C15 NaPt2 [Fd-3m]
functional: rSCAN
remark: doubtful
density of states within about 0.4 eV of the Fermi level: 0.365 states/eV per atom

Zr3CN2 [P-3m1, #164], O_N center, 1/8 substitution
functional: LDA
density of states within about 0.4 eV of the Fermi level: 0.304 states/eV per atom

C15 ZrFe2 [Fd-3m, #227]
functional: MS2
density of states within about 0.4 eV of the Fermi level: 0.734 states/eV per atom
spin polarisation near the Fermi level: -11.80 %
largest spin moment on one atom: 1.895 μB
experiment: ordered moment = 2.11 μB (single crystal, for Fe, 4.2 K, polarized and unpolarized neutron diffraction)

A15 V3Ir, Ni_Ir center, 25% Ni doping
functional: PBEsol+SOC
density of states within about 0.4 eV of the Fermi level: 0.972 states/eV per atom

Hf3Zr2Sn [Pmm2], Y substituting for Zr (site 3 of 3), 1 in 8
functional: PBE
density of states within about 0.4 eV of the Fermi level: 0.951 states/eV per atom

ordered Ta0.6Nb0.4C [R-3m, #166]
functional: LDA
density of states within about 0.4 eV of the Fermi level: 0.332 states/eV per atom

PdPtGe [Pm, #6], Zn_Pd center (site 1 of 3), 16.7% Zn doping
functional: RPBE
density of states within about 0.4 eV of the Fermi level: 0.189 states/eV per atom

ordered TiSe0.5S0.5 [Imm2, #44], Te_Se center, 12.5% Te doping
functional: r2SCAN
density of states within about 0.4 eV of the Fermi level: 0.310 states/eV per atom

rutile VO2, Cl_O center, 1/16 substitution
functional: PBE
density of states within about 0.4 eV of the Fermi level: 0.480 states/eV per atom
spin polarisation near the Fermi level: 70.99 %
net spin moment of the cell: 7.011 μB
largest spin moment on one atom: 1.250 μB

thiospinel CuTi2S4 [Fd-3m], Cl substituting for S, 12.5% Cl
functional: r2SCAN
remark: doubtful
density of states within about 0.4 eV of the Fermi level: 0.602 states/eV per atom

MgAuGa [P31m, #157], Ag_Au center (next to 6 Ga and 3 Mg), 1/9 substitution
functional: MS2
density of states within about 0.4 eV of the Fermi level: 0.283 states/eV per atom

Zr2CN [R-3m, #166]
functional: PBE
density of states within about 0.4 eV of the Fermi level: 0.255 states/eV per atom